Computed values

PtAg₃ [Pm3̄m, No. 221]
functional: rev-vdW-DF2
mean atomic volume: 17 Å³ per atom

Cu₅NiSn₂ [Pmm2, No. 25]
functional: DFT (PBE)
mean atomic volume: 14 Å³ per atom

TlAlP₂ [R3m, No. 160]
functional: MACE-MPA-0 (machine-learned potential)
mean atomic volume: 24 Å³ per atom

Cd₃Zn₅ [Pmm2, No. 25]
functional: PET-MAD-S 1.6 (machine-learned potential)
remark: doubtful: it relaxed to a cell whose proportions differ from the given one's by over 8%
mean atomic volume: 17 Å³ per atom

Mg₂AgGe [F4̄3m, No. 216]
functional: PET-OMat-S (machine-learned potential)
mean atomic volume: 19 Å³ per atom

Sr2HfTiO6 [P4/mmm], at 12 GPa
functional: r2SCAN meta-GGA
mean atomic volume: 12 Å³ per atom

CdSnO₂ [P4/nmm, No. 129], 6 GPa
functional: PET-OMat-S (machine-learned potential)
mean atomic volume: 19 Å³ per atom

CrNiSe₂ [P3̄m1, No. 164], 7.5 GPa
functional: PET-OMat-S (machine-learned potential)
mean atomic volume: 15 Å³ per atom

Li2MnN2 [P-3m1]
functional: PW91
mean atomic volume: 9 Å³ per atom

Ga5AlAs6 [P3m1]
functional: r2SCAN meta-GGA
mean atomic volume: 23 Å³ per atom

PtPdTe₄ [P2/m, No. 10], +1% (001) biaxial strain
functional: DFT (PBEsol)
mean atomic volume: 24 Å³ per atom

Cs₂LiLaCl₆ [P4/mmm, No. 123], P4/mmm configuration, 67% heteroatomic pairs
functional: CHGNet 0.3.0 (machine-learned potential)
mean atomic volume: 33 Å³ per atom

Ge₇C [P4̄3m, No. 215], +3% (001) biaxial strain
functional: DFT (PBEsol)
mean atomic volume: 20 Å³ per atom

GdRhGa [Pnma, No. 62]
functional: PBE+U
mean atomic volume: 20 Å³ per atom

BiSbSeTe2 [P21/m]
functional: PBE+D3(BJ)
mean atomic volume: 31 Å³ per atom

Mo₄SSeTe₆ [Pm, No. 6], uniaxial strain ε = -1% along [010]
functional: r²SCAN+D3(BJ)
mean atomic volume: 24 Å³ per atom

ReRu₉ [P6̄m2, No. 187]
functional: DFT (PBEsol)
mean atomic volume: 14 Å³ per atom

Ni [P63/mmc]
functional: DFT (PBE)
mean atomic volume: 11 Å³ per atom
experiment: Ni (Fm-3m): volume 10.94 Å³/atom (293 K, diffraction)

spinel CuCr₂Se₄
functional: DFT-LDA
mean atomic volume: 18 Å³ per atom
experiment: volume 19.72 Å³/atom (293 K, diffraction)

NbRu2Al [Fm-3m], at 4.5 GPa
functional: PET-OMat-S (machine-learned potential)
mean atomic volume: 15 Å³ per atom
experiment: NbRu2Al (Fm-3m) at ambient pressure: volume 14.43 Å³/atom (diffraction)

TaVMoC₂ [R3m, No. 160], uniaxial strain ε = +3% along [11̄00]
functional: r2SCAN meta-GGA
mean atomic volume: 12 Å³ per atom

Fe [Fm3̄m, No. 225]
functional: r2SCAN meta-GGA
remark: doubtful
mean atomic volume: 10 Å³ per atom
experiment: Fe (Im-3m): volume 11.76 Å³/atom (298 K, diffraction)

Cd2SSe [Cm]
functional: DFT (PBEsol)
mean atomic volume: 26 Å³ per atom

Sn [P6₃/mmc, No. 194]
functional: DFT (PBE)
mean atomic volume: 36 Å³ per atom
experiment: Sn (I41/amd): volume 27.05 Å³/atom (diffraction)

Zr₃Se₂S₄ [P1̄, No. 2], -0.5% (001) biaxial strain
functional: PBE+D3(BJ)
mean atomic volume: 22 Å³ per atom

La₈N₄S₃Se₃ [Pm, No. 6]
functional: CHGNet 0.3.0 (machine-learned potential)
mean atomic volume: 26 Å³ per atom

CaCu5-type LaNi₅ [P6/mmm, No. 191]
functional: SevenNet-0 (machine-learned potential)
mean atomic volume: 14 Å³ per atom
experiment: volume 14.42 Å³/atom (diffraction)

Ti4CN3 [Pmmm], -3% biaxial strain in the (010) plane
functional: GFN1-xTB (tight binding)
mean atomic volume: 9 Å³ per atom

AuCu₃Sn₄ [C2/m, No. 12]
functional: PET-OMAD-S (machine-learned potential)
mean atomic volume: 19 Å³ per atom

Li₄Cd₂SnGeS₈ [Pm, No. 6]
functional: r2SCAN meta-GGA
mean atomic volume: 22 Å³ per atom

InGaAl2N4 [P3m1]
functional: PET-OMat-S+D3(BJ) (machine-learned potential)
mean atomic volume: 12 Å³ per atom

K₃SI [R3, No. 146]
functional: PET-MAD-S 1.6 (machine-learned potential)
mean atomic volume: 43 Å³ per atom